| Crystal | Symmetry | Case | experiment | Method | Remark | Result |
|---|---|---|---|---|---|---|
| SnNaP | Cmc2₁, no. 36 | substitutional Ge on the P site, ε_biaxial = +1%, strain plane (10-10) in the ordered-cell basis, doping level 1/8 | - | DFT-PBE | - | cell length a 3.971 Å; cell parameter along the b axis 6.843 Å; c lattice constant 11.86 Å; average bond length at the dopant site (6 nearest neighbors) 2.866 Å; relative change in volume per atom 0.832 % |
| D03 Cu3Al | Fm-3m | - | a = 5.84 Å (β1, unstable phase, about 300 C) | DFT (LDA) | - | cell length a 5.694 Å |
| Ga₂In₂K | I4/mmm, no. 139 | substitutional Al on the Ga site, doped with 10% aluminum | - | DFT-PBEsol | - | cell length a 4.616 Å; c lattice constant 11.65 Å; average bond length at the dopant site (5 nearest neighbors) 2.784 Å; relative change in volume per atom 0.497 % |
| Ta2WRu | P4/mmm | Ti substituting for Ta, 1 in 16 | - | DFT-PBEsol | - | cell length a 3.168 Å; c lattice constant 6.353 Å; average bond length at the dopant site (8 nearest neighbors) 2.738 Å; relative change in volume per atom -0.406 % |
| InI | - | sheet | - | DFT-PBE | - | cell length a 6.985 Å; cell parameter along the b axis 6.994 Å; mean nearest-neighbor separation 3.237 Å; thickness excluding van der Waals radii 3.450 Å; average nearest-neighbor distance around In (CN = 5) 3.448 Å |
| ferroelectric LiNbO3 | R3c | Ti substituting for Nb, 1 in 8 | - | DFT-PBEsol | - | cell length a 5.125 Å; c lattice constant 13.80 Å; average bond length at the dopant site (6 nearest neighbors) 1.974 Å; relative change in volume per atom -0.519 % |
| RuMo | P-6m2, no. 187 | substitutional Fe on the Ru site, site fraction 1/18 | - | DFT-PBE | - | cell length a 2.762 Å; c lattice constant 4.437 Å; average bond length at the dopant site (12 nearest neighbors) 2.731 Å; relative change in volume per atom -0.430 % |
| NiAg | P-6m2 | - | - | DFT-r2SCAN | - | cell length a 2.703 Å; c lattice constant 4.407 Å; ρ_calc 9.915 g/cc; mean nearest-neighbor separation 2.700 Å; shortest nearest-neighbor distance 2.700 Å |
| In₆As₅P | Cm, no. 8 | - | - | DFT-PBE | - | cell length a 7.529 Å; cell parameter along the b axis 13.04 Å; c lattice constant 7.531 Å; ρ_calc 5.213 g/cc; mean nearest-neighbor separation 2.640 Å; interaxial angle β in the conventional cell 109.5 degrees |
| Al₂YGe₂ | P-3m1, no. 164 | - | a = 4.205, c = 6.699 Å (diffraction) | DFT-PBEsol | - | cell length a 4.225 Å; c lattice constant 6.562 Å |
| AgBiAsI | R3m | S substituting for As, 14.3% S | - | DFT-PBE | - | cell length a 4.246 Å; c lattice constant 22.26 Å; average bond length at the dopant site (6 nearest neighbors) 2.936 Å; relative change in volume per atom -1.278 % |
| Cd4S3Se | P3m1 | - | - | DFT-PBE | - | cell length a 4.241 Å; c lattice constant 13.83 Å; ρ_calc 4.816 g/cc; mean nearest-neighbor separation 2.581 Å; shortest nearest-neighbor distance 2.567 Å |
| PtSnS₂Se₂ | C2/m, no. 12 | - | - | PBE+D3(BJ) | - | cell length a 12.89 Å; cell parameter along the b axis 3.683 Å; c lattice constant 6.384 Å; ρ_calc 6.595 g/cc; mean nearest-neighbor separation 2.484 Å; interaxial angle β in the conventional cell 117.1 degrees |
| Bi₂Sb₂STe₅ | Cm, no. 8 | - | - | PBE+D3(BJ) | - | cell length a 7.390 Å; cell parameter along the b axis 4.266 Å; c lattice constant 19.73 Å |
| GaIn₂P₂As | Imm2, no. 44 | substitutional Sn on the Ga site, site fraction 1/5 | - | DFT-PBEsol | - | cell length a 4.147 Å; cell parameter along the b axis 4.130 Å; c lattice constant 17.53 Å; average bond length at the dopant site (4 nearest neighbors) 2.639 Å; relative change in volume per atom 2.508 % |
| ordered Ga₀.₂₅Al₀.₇₅N | Cm, no. 8 | substitutional Si on the Ga site (site 1 of 2), site fraction 1/4 | - | DFT-r2SCAN | - | cell length a 10.09 Å; cell parameter along the b axis 6.240 Å; c lattice constant 7.401 Å; average bond length at the dopant site (4 nearest neighbors) 1.781 Å; relative change in volume per atom -0.224 % |
| WSSe | Cm | - | - | PBE+D3(BJ) | - | cell length a 25.63 Å; cell parameter along the b axis 3.216 Å; c lattice constant 5.564 Å; ρ_calc 8.747 g/cc; mean nearest-neighbor separation 2.450 Å; interaxial angle β in the conventional cell 102.5 degrees |
| TiSiC₂ | P3m1, no. 156 | substitutional P on the C site (site 4 of 6), site fraction 1/18 | - | DFT-PBE | - | cell length a 3.213 Å; c lattice constant 16.28 Å; average bond length at the dopant site (4 nearest neighbors) 2.339 Å; relative change in volume per atom 2.665 % |
| ZnS | R3m | Ga substituting for Zn (site 3 of 4), 1 in 16 | - | DFT-PBEsol | - | cell length a 3.804 Å; c lattice constant 37.35 Å; average bond length at the dopant site (4 nearest neighbors) 2.427 Å; relative change in volume per atom 1.329 % |
| CaF2-type nickel disilicide | - | substitutional Mn on the Ni site, site fraction 1/8 | - | DFT-PBEsol | - | cell length a 5.373 Å; average bond length at the dopant site (8 nearest neighbors) 2.286 Å; relative change in volume per atom -0.958 % |
| copper | - | - | a = 3.615 Å (291 K, X-ray diffraction) | DFT-PBE | - | cell length a 3.634 Å |
| rocksalt lead selenide | - | - | a = 6.127 Å (NaCl type, 300 K), density = 8.1 g/cm³ (clausthalite, cubic, single crystal) | DFT-r2SCAN | - | cell length a 6.179 Å; ρ_calc 8.059 g/cc; mean nearest-neighbor separation 3.089 Å; shortest nearest-neighbor distance 3.089 Å |
| IrCo | R-3m | under -1.5% of biaxial strain in the (0001) plane ({111} on the underlying cubic axes) | - | DFT-PBE | not the ground state | cell length a 2.624 Å; c lattice constant 12.70 Å |
| Co9Pd5 | P3m1 | - | - | DFT-PBEsol | - | cell length a 2.604 Å; c lattice constant 28.90 Å |
| CoTiSi | Pnma, no. 62 | - | a = 6.1 Å (powder, Guinier X-ray diffraction, on the paper's own axes) | DFT-PBE | - | cell length a 6.120 Å; cell parameter along the b axis 3.713 Å; c lattice constant 6.902 Å; ρ_calc 5.713 g/cc; mean nearest-neighbor separation 2.397 Å; shortest nearest-neighbor distance 2.287 Å |
| eta-Sn₄Au | Ccce, no. 68 | - | a = 6.547, b = 11.757, c = 6.496 Å (X-ray diffraction, on the paper's own axes); Sn4Au (Aea2): density = 8.931 g/cm³ (297.8 K, specific gravity of alloy at this composition) | DFT-PBE | - | cell length a 6.613 Å; cell parameter along the b axis 11.98 Å; c lattice constant 6.663 Å; ρ_calc 8.451 g/cc; mean nearest-neighbor separation 2.915 Å; shortest nearest-neighbor distance 2.915 Å |
| niobium disilicide | P3₁12, no. 151 | - | - | DFT-PBEsol | - | cell length a 4.766 Å; c lattice constant 6.570 Å |
| VHfO₄ | Cmmm, no. 65 | - | - | DFT-PBEsol | - | cell length a 6.527 Å; cell parameter along the b axis 6.589 Å; c lattice constant 3.081 Å |
| ordered Sn₀.₂₅Si₀.₂₅Ge₀.₅ | Pmn2₁, no. 31 | - | - | DFT-r2SCAN | - | cell length a 4.114 Å; cell parameter along the b axis 8.254 Å; c lattice constant 5.825 Å |
| MoSTe | - | sheet | - | DFT-PBE | - | cell length a 3.362 Å; thickness excluding van der Waals radii 3.375 Å |
| HfZr3O8 | Pmm2 | Nb substituting for Zr (site 2 of 2), 1 in 6 | - | DFT-PBEsol | - | cell length a 3.572 Å; cell parameter along the b axis 7.139 Å; c lattice constant 5.146 Å; average bond length at the dopant site (4 nearest neighbors) 2.000 Å; relative change in volume per atom -0.497 % |
| ScRuGe | P-62m | - | a = 6.948 Å (Guinier powder X-ray diffraction) | DFT (LDA) | - | cell length a 6.848 Å; c lattice constant 3.403 Å; ρ_calc 7.881 g/cc; mean nearest-neighbor separation 2.557 Å; shortest nearest-neighbor distance 2.432 Å |